[DFT-PBEsol] GaAlBP3 in P3m1: directionally averaged hole effective mass (harmonic mean) = 0.274 m₀, Voigt–Reuss–Hill shear modulus = 60.14 GPa, VRH Young's modulus = 150.1 GPa, C11 = 174.1 GPa, C12 = 52.18 GPa
[DFT (LDA)] AgAl3As2Se2 in P-4m2: directionally averaged hole effective mass (harmonic mean) = 0.297 m₀, Voigt–Reuss–Hill shear modulus = 26.99 GPa, VRH Young's modulus = 71.95 GPa, C11 = 118.6 GPa, C12 = 36.40 GPa
[DFT-r2SCAN] Li4AuCl3 in Pm-3m: directionally averaged hole effective mass (harmonic mean) = 0.881 m₀
[DFT-PBEsol] BaB2GeO6 in R-3 (remark: doubtful): directionally averaged hole effective mass (harmonic mean) = 2.316 m₀
[MN15-L] Cd3ZnS3Te in Pm: directionally averaged hole effective mass (harmonic mean) = 0.346 m₀
[LMBJ] AlGaTe2 in Cm: directionally averaged hole effective mass (harmonic mean) = 0.654 m₀
[N12] Cs2KIn2I5 in C2/m: directionally averaged hole effective mass (harmonic mean) = 2.274 m₀, alloy formation enthalpy from the C2/m parent compounds Cs3In2I5 and K3In2I5 = 1.703 meV per atom
[vdW-DF-C09] Cu2InAlO4 in P2/m: directionally averaged hole effective mass (harmonic mean) = 1.178 m₀
[DFT-r2SCAN] Ga3BP4 in P-4m2: directionally averaged hole effective mass (harmonic mean) = 0.242 m₀, Voigt–Reuss–Hill shear modulus = 69.47 GPa, VRH Young's modulus = 169.7 GPa, C11 = 199.3 GPa, C12 = 32.80 GPa
[DFT-PBEsol] ZnAlAsTe in R3m: directionally averaged hole effective mass (harmonic mean) = 0.206 m₀, Voigt–Reuss–Hill shear modulus = 31.04 GPa, VRH Young's modulus = 79.48 GPa, C11 = 108.4 GPa, C12 = 39.61 GPa
[DFT-PBEsol] AlIn3Si2S2 in C2: directionally averaged hole effective mass (harmonic mean) = 0.484 m₀, Voigt–Reuss–Hill shear modulus = 24.34 GPa, VRH Young's modulus = 63.82 GPa, max. Γ phonon freq. (computed cell) = 431.4 cm⁻¹, alloy formation enthalpy from the I-42d parent compounds Al2SiS and In2SiS = -7.518 meV per atom, Hill-averaged Poisson ratio = 0.311
[DFT-r2SCAN] In2Ga2SbAs3 in C2 (remark: doubtful: the gap is so narrow that the bands may be inverted): directionally averaged hole effective mass (harmonic mean) = 0.046 m₀
[vdW-DF3-opt2] MgBeZn2O4 in I-42m: directionally averaged hole effective mass (harmonic mean) = 0.830 m₀
[r²SCAN+D3(BJ)-ATM] NaAg3ZrSe4 in P-43m: directionally averaged hole effective mass (harmonic mean) = 0.666 m₀
[AK13] NaAgO2 in C2/c: directionally averaged hole effective mass (harmonic mean) = 3.105 m₀
[TASK] BiGaO3 in Pmc21 (remark: doubtful): directionally averaged hole effective mass (harmonic mean) = 2.572 m₀
[DFT-HSE06] BaNbSbO6 in Cm (remark: doubtful): directionally averaged hole effective mass (harmonic mean) = 3.320 m₀
[DFT-PBEsol] Ca4PSbO in I4mm: directionally averaged hole effective mass (harmonic mean) = 0.330 m₀, Voigt–Reuss–Hill shear modulus = 38.35 GPa, VRH Young's modulus = 93.51 GPa, C11 = 118.1 GPa, C12 = 30.39 GPa
[optB88-vdW] BaBi2O4 in R-3m: directionally averaged hole effective mass (harmonic mean) = 1.037 m₀, C11 = 99.58 GPa, C12 = 85.17 GPa, C13 = 35.33 GPa, C33 = 67.91 GPa
[TASK] Br2ICl in C2/m: directionally averaged hole effective mass (harmonic mean) = 1.487 m₀
[PBEsol+D3(BJ)] CsPSSe2 in Immm (remark: doubtful: it relaxed to a cell whose proportions differ from the given one's by over 8%): directionally averaged hole effective mass (harmonic mean) = 0.557 m₀
[LMBJ] Al5PSb4 in I-4: directionally averaged hole effective mass (harmonic mean) = 0.296 m₀
[DFT-PBEsol] AlGeP in R3m: directionally averaged hole effective mass (harmonic mean) = 0.169 m₀, Voigt–Reuss–Hill shear modulus = 46.33 GPa, VRH Young's modulus = 116.4 GPa, C11 = 148.5 GPa, C12 = 51.49 GPa
[DFT-r2SCAN] K3AgO2 in Ibam (remark: doubtful): directionally averaged hole effective mass (harmonic mean) = 5.007 m₀
[DFT-r2SCAN] CsPN2 in Fd-3m (remark: doubtful): directionally averaged hole effective mass (harmonic mean) = 0.703 m₀
[DFT-r2SCAN] In5GaAs2P4 in C2: directionally averaged hole effective mass (harmonic mean) = 0.136 m₀
[HISS] Cs2HgSiSe4 in I-42m (remark: doubtful): directionally averaged hole effective mass (harmonic mean) = 0.869 m₀
[DFT-PBEsol] CaCdZn3Se5 in Imm2: directionally averaged hole effective mass (harmonic mean) = 0.715 m₀
[DFT-PBEsol] LuNbS2O2 in C2: directionally averaged hole effective mass (harmonic mean) = 0.654 m₀, max. Γ phonon freq. (computed cell) = 718.9 cm⁻¹
[SCAN] LiHfNO in P-6m2: directionally averaged hole effective mass (harmonic mean) = 1.238 m₀
[optB88-vdW] BaSr2CaSe3S in Pm: directionally averaged hole effective mass (harmonic mean) = 0.448 m₀, alloy formation enthalpy from the P2/m parent compounds BaSr2CaSe4 and BaSr2CaS4 = 10.86 meV per atom
[HSEsol] MnCr2S4 in P-1 (remark: doubtful): directionally averaged hole effective mass (harmonic mean) = 0.793 m₀, highest spin moment of any atom = 4.443 μB [experimental value: MnCr2S4 (Fd-3m): ordered moment 4.7 μB (for Mn, at 4.2 K, by neutron diffraction)]